Simulation summary

Crystal, Symmetry, Case, Functional, Remark, Result, lab value
TaMnRuAl, F-43m, "-1.5% biaxial strain in the (001) plane, other dimensions held", r²SCAN, -, magnetization M 0.25 Bohr magnetons per atom, -
Ga2Al2N3As, Pm, -, rSCAN, doubtful: it includes the strain energy of another functional's geometry, formation energy per atom -0.72 eV atom⁻¹, -
ordered Ga0.25Al0.75P0.5Sb0.5, P-4m2, "+3% biaxial strain in the (001) plane, other dimensions held", r2SCAN+D3(BJ), -, conduction-band effective mass 0.21 m_0, -
tetragonal PbTiO3, P4mm, +1% biaxial strain in the (001) plane, PBE, doubtful, conduction-band effective mass 0.76 m_0, -
InAl2PAs2, Imm2, -, PBE+D4, -, hole effective mass (harmonic mean over directions) 0.193 m_0, -
tetragonal WO3, P4/ncc, -, PBE, -, mean atomic volume 14.2 Å^3/atom, volume 13.74 Å³/atom (diffraction)
wurtzite ZnS, P63mc, -, AM05, -, isotropic shear modulus μ (Hill approximation) 34.56 GPa; aggregate Young's modulus Y (VRH) 89.91 GPa; elastic stiffness constant C11 123.6 GPa; elastic stiffness constant C12 55.74 GPa; elastic stiffness constant C13 43.18 GPa, "shear modulus 33.3 GPa (single crystal), Young's modulus 87.3 GPa (single crystal), C11 122 GPa (single crystal, ultrasonic), C12 59 GPa (single crystal, ultrasonic), C13 50.9 GPa"
CaMg, Pm-3m, -, r2SCAN+rVV10, -, electronic DOS in a window of about ±0.4 eV centered on the Fermi energy 0.771 states/eV per atom, -
Nb4TaVC2N4, Cm, +2% uniaxial strain along [100], PBEsol, -, mean atomic volume 10.6 Å^3/atom, -
Zn3N2O8, P21/c, -, MACE-MPA-0 (machine-learned potential), without LO-TO splitting, highest optical phonon frequency at Γ 948 cm⁻¹, -
ordered Sn0.125Si0.375Ge0.5, Cm, -, r²SCAN, -, unit-cell edge length a 14.97 Å; b-axis length 4.001 Å; unit cell dimension c 6.953 Å; calculated density 4.441 g/cm3; mean nearest-neighbour (NN) spacing 2.431 Å; lattice angle β of the conventional cell 117.6 deg, -
InNbS2Se2, Pm, -, PBE+rVV10L, -, theoretical bandgap energy 0.00 eV, -
In3B2As5, R3m, -, PET-OMat-S (machine-learned potential), -, formation energy per atom 0.19 eV atom⁻¹, -
cubic perovskite SrFeO3, Pm-3m, -, r²SCAN, -, electronic DOS in a window of about ±0.2 eV centered on the Fermi energy 0.162 states/eV per atom; spin polarization near the Fermi level 17.88 %; isotropic shear modulus μ (Hill approximation) 104.6 GPa; aggregate Young's modulus Y (VRH) 256.9 GPa; elastic stiffness constant C11 278.3 GPa; elastic stiffness constant C12 96.83 GPa, -
SbB3N4, Pmm2, at 1.5 GPa, rev-vdW-DF2, -, mean atomic volume 10.0 Å^3/atom, -
Hf3TiN4, Pm-3m, +3% biaxial strain in the (001) plane, optB88-vdW, -, electronic DOS in a window of about ±0.2 eV centered on the Fermi energy 0.411 states/eV per atom, -